Simulation summary

formula; symmetry; system; method; result; experiment
monoclinic In4Ga2PAs5; No. 5; (001)-plane biaxial strain: -0.75%; PBEsol; "lattice constant a 5.853 Å; lattice constant b 17.68 Å; lattice constant c 5.947 Å; density 5.418 g/cm³; mean distance to the nearest neighbour 2.516 Å; shortest distance from As to its first shell of neighbours 2.479 Å"; -
K2TiF6; P-3m1; -; PBEsol; "lattice constant a 5.711 Å; lattice constant c 4.641 Å; density 3.041 g/cm³; mean distance to the nearest neighbour 2.080 Å; shortest distance from Ti to its first shell of neighbours 1.873 Å; longest distance from Ti to its first shell of neighbours 1.873 Å"; a = 5.71, c = 4.65 Å (trigonal), density 3.012 g/cm³ (trigonal)
Sr2HfTiO6; P4/mmm; at 9 GPa; PBE; "lattice constant a 3.993 Å; lattice constant c 7.920 Å; density 6.544 g/cm³; mean distance to the nearest neighbour 2.120 Å; shortest distance from Ti to its first shell of neighbours 1.904 Å; longest distance from Ti to its first shell of neighbours 1.996 Å"; -
trigonal K2TeO3; No. 147; -; PBEsol; "lattice constant a 6.283 Å; lattice constant c 6.976 Å; density 3.534 g/cm³; mean distance to the nearest neighbour 2.164 Å; shortest distance from O to its first shell of neighbours 1.877 Å; longest distance from O to its first shell of neighbours 1.877 Å"; a = 6.279, c = 7.069 Å (diffraction)
orthorhombic Ge2Si; No. 74; -; r2SCAN; "lattice constant a 3.952 Å; lattice constant b 3.954 Å; lattice constant c 16.75 Å; density 4.400 g/cm³; mean distance to the nearest neighbour 2.408 Å; shortest distance from Ge to its first shell of neighbours 2.409 Å"; -
cubic W3Ag; No. 221; -; PBE; "lattice constant a 4.011 Å; density 16.96 g/cm³; mean distance to the nearest neighbour 2.837 Å"; -
hexagonal TaWCo6; No. 187; -; PBEsol; "lattice constant a 5.071 Å; lattice constant c 4.069 Å; density 13.16 g/cm³; mean distance to the nearest neighbour 2.455 Å; shortest distance from Co to its first shell of neighbours 2.404 Å; longest distance from Co to its first shell of neighbours 2.667 Å"; -
monoclinic K2Fe2ZnO4; No. 15; -; PBE+U; "lattice constant a 15.14 Å; lattice constant b 6.628 Å; lattice constant c 5.784 Å; β of the conventional cell 102.8 °"; -
monoclinic WMoTe4; No. 11; (001)-plane biaxial strain: -2.4%; rVV10; "lattice constant a 6.236 Å; lattice constant b 3.475 Å; lattice constant c 14.58 Å; density 8.306 g/cm³; mean distance to the nearest neighbour 2.774 Å; shortest distance from Te to its first shell of neighbours 2.737 Å"; -
trigonal Ga8Se7S; No. 156; (0001)-plane biaxial strain: -1%; PBE+D3(BJ); "lattice constant a 3.714 Å; lattice constant c 31.75 Å; density 5.002 g/cm³; mean distance to the nearest neighbour 2.442 Å; shortest distance from Ga to its first shell of neighbours 2.379 Å; longest distance from Ga to its first shell of neighbours 2.461 Å"; -
monoclinic LiFeS2; No. 12; -; PBEsol; "lattice constant a 5.835 Å; lattice constant b 3.382 Å; lattice constant c 5.575 Å; density 3.830 g/cm³; mean distance to the nearest neighbour 2.334 Å; β of the conventional cell 90.10 °"; -
hexagonal GaB5N6; No. 189; (11-20)-plane biaxial strain: -2.4%; r2SCAN+D3(BJ); "lattice constant a 4.460 Å; lattice constant c 6.296 Å; density 3.133 g/cm³; mean distance to the nearest neighbour 1.468 Å; shortest distance from Ga to its first shell of neighbours 1.743 Å; longest distance from Ga to its first shell of neighbours 1.745 Å"; -
AgNi2Al; P3m1; -; PBE; "lattice constant a 2.744 Å; lattice constant c 8.363 Å; density 7.681 g/cm³; mean distance to the nearest neighbour 2.528 Å; shortest distance from Al to its first shell of neighbours 2.442 Å; longest distance from Al to its first shell of neighbours 2.836 Å"; -
triclinic Li3NiIrO5; No. 2; -; PBE+U; "lattice constant a 5.132 Å; lattice constant b 5.905 Å; lattice constant c 6.683 Å"; -
trigonal Ga2AlN2P; No. 156; (0001)-plane biaxial strain: +1.5%; PBE; "lattice constant a 3.450 Å; lattice constant c 16.77 Å; density 4.333 g/cm³; mean distance to the nearest neighbour 2.029 Å; shortest distance from Al to its first shell of neighbours 1.898 Å; longest distance from Al to its first shell of neighbours 2.044 Å"; -
CoCrS2Br2; -; nanosheet; LDA; "lattice constant a 3.375 Å; lattice constant b 4.460 Å; mean distance to the nearest neighbour 2.299 Å; height between the outermost atoms 5.450 Å"; -
alpha-Sr2VO4; -; (110)-plane biaxial strain: +1.5%; r2SCAN; "lattice constant a 3.811 Å; lattice constant c 12.92 Å; density 5.136 g/cm³; mean distance to the nearest neighbour 2.122 Å; shortest distance from V to its first shell of neighbours 1.905 Å; longest distance from V to its first shell of neighbours 2.022 Å"; unstrained Sr2VO4 (I4/mmm): a = 3.839, c = 12.548 Å (powder, 305 K, synchrotron XRD)
trigonal PdMoTe4; No. 164; at p = 2 GPa; rev-vdW-DF2; "lattice constant a 3.808 Å; lattice constant c 11.66 Å; density 8.083 g/cm³; mean distance to the nearest neighbour 2.713 Å; shortest distance from Mo to its first shell of neighbours 2.764 Å; longest distance from Mo to its first shell of neighbours 2.764 Å"; -
tetragonal Hg2PbP2; No. 115; at p = 3 GPa; PBE; "lattice constant a 3.835 Å; lattice constant c 7.804 Å; density 9.699 g/cm³; mean distance to the nearest neighbour 2.790 Å; shortest distance from Hg to its first shell of neighbours 2.738 Å; longest distance from Hg to its first shell of neighbours 2.813 Å"; -
PbTiO2Se; Pmm2; -; PBEsol; "lattice constant a 3.691 Å; lattice constant b 5.049 Å; lattice constant c 4.698 Å; density 6.943 g/cm³; mean distance to the nearest neighbour 2.147 Å"; -
beta-Sn; No. 141; at p = 2 GPa; PBEsol; "lattice constant a 5.750 Å; lattice constant c 3.134 Å; density 7.608 g/cm³; mean distance to the nearest neighbour 2.980 Å; shortest distance from Sn to its first shell of neighbours 2.980 Å; longest distance from Sn to its first shell of neighbours 3.134 Å"; "Sn (beta-Sn, body-centred tetragonal, I41/amd) at ambient pressure: a = 5.832, c = 3.182 Å (300 K, X-ray diffraction); Sn (β (white, tetragonal), I41/amd) at ambient pressure: density 7.298 g/cm³"
tetragonal InTe; I4/mcm; -; PBE; "lattice constant a 8.629 Å; lattice constant c 7.231 Å; density 5.981 g/cm³; mean distance to the nearest neighbour 3.049 Å; shortest distance from In to its first shell of neighbours 2.861 Å; longest distance from In to its first shell of neighbours 3.643 Å"; a = 8.438, c = 7.141 Å (single crystal, 300 K, single-crystal X-ray diffraction), density 6.29 g/cm³ (tetragonal)
W2MoSi6; C2/m; -; PBE; "lattice constant a 8.498 Å; lattice constant b 3.226 Å; lattice constant c 9.671 Å; density 8.558 g/cm³; mean distance to the nearest neighbour 2.605 Å; β of the conventional cell 112.3 °"; -
NaMnP2O7; P-1; -; PBE+U; "lattice constant a 6.364 Å; lattice constant b 6.783 Å; lattice constant c 6.800 Å"; -